First-principles data

| compound | space group | system | functional | remark | result | experiment |
|---|---|---|---|---|---|---|
| Al3As3GaSb | Amm2 | - | HISS | - | polycrystalline shear wave velocity 3.230 km/s; Debye temperature from elastic constants 369.2 K | - |
| Nb6NiPt | Pm-3 | - | PBEsol | - | ΔH_f -0.3 eV atom⁻¹ | - |
| brownmillerite-type In2O5Sr2 | - | uniaxially strained by +1.6% along [100], zero transverse strain | r2SCAN | - | average nearest-neighbor distance 2.173 angstrom; shortest O–neighbor distance in the first coordination shell 2.037 angstrom; longest O–X distance (X = first-shell neighbor) 2.681 angstrom | - |
| PtS2Se2Sn | P-3m1 | (0001) plane strained biaxially by -1% | rev-vdW-DF2 | without LO-TO splitting | ω_max(Γ) 320 cm⁻¹ | - |
| ε-Bi2O3 | Pccn | +3% biaxial strain in the (100) plane, other dimensions held | PBEsol | without LO-TO splitting | ω_max(Γ) 580 cm⁻¹ | - |
| wurtzite CSi | - | shear strain of +2.25% between the [11-20] and [1-100] directions | EDIP (force field) | - | E_strain 2.519 meV/atom; shear stress τ 3.465 GPa | - |
| Mg3Mn3Se4Te2 | P3m1 | (0001) plane strained biaxially by +2% | CHGNet 0.3.0+D3(BJ) (machine-learned potential) | not the ground state; without LO-TO splitting | ω_max(Γ) 242 cm⁻¹ | - |
| AlMoN2Ta2 | P4/nmm | - | PBEsol | - | intrinsic resistivity at 300 K 22 micro-ohm cm | - |
| F6HfMg | Fm-3m | - | PET-MAD-S 1.6 (machine-learned potential) | - | lowest zone-center optical phonon frequency (negative if imaginary) 30.87 cm⁻¹ | - |
| FeGaMn2 | P4/mmm | - | HSE06 | doubtful: it relaxed to a cell whose proportions differ from the given one's by over 8% | lowest zone-center optical phonon frequency (negative if imaginary) 155.3 cm⁻¹ | - |
| Pd4Mg3Al | I4/mmm | - | r2SCAN | - | ΔH_f -0.8 eV atom⁻¹ | - |
| Hg2MgSe5Zn2 | Imm2 | - | PBEsol | - | lowest zone-center optical phonon frequency (negative if imaginary) 15.66 cm⁻¹ | - |
| AsBaRb | P63/mmc | - | PBEsol | - | bulk modulus K 28 GPa | - |
| PtS3SeW | Cm | - | rVV10 | without LO-TO splitting | ω_max(Γ) 379 cm⁻¹ | - |
| LiNaSSeZn | Cm | - | PBEsol | - | hole conductivity effective mass (directional harmonic mean) 0.581 m_0; Hill shear modulus 22.58 GPa; E_VRH 56.81 GPa; frequency of the highest optical mode at Γ in the computed cell 441.4 cm⁻¹; mixing energy relative to NaLiZnSe2 and NaLiZnS2 in the P3m1 structure 5.371 meV/atom; Poisson's ratio (Hill) 0.258 | - |
| LiO | P-62m | - | HSE12 | - | calculated band gap 4.9 eV | LiO (P63/mmc): optical gap 3.0 eV (powder, 295 K, UV/Vis diffuse reflectance) |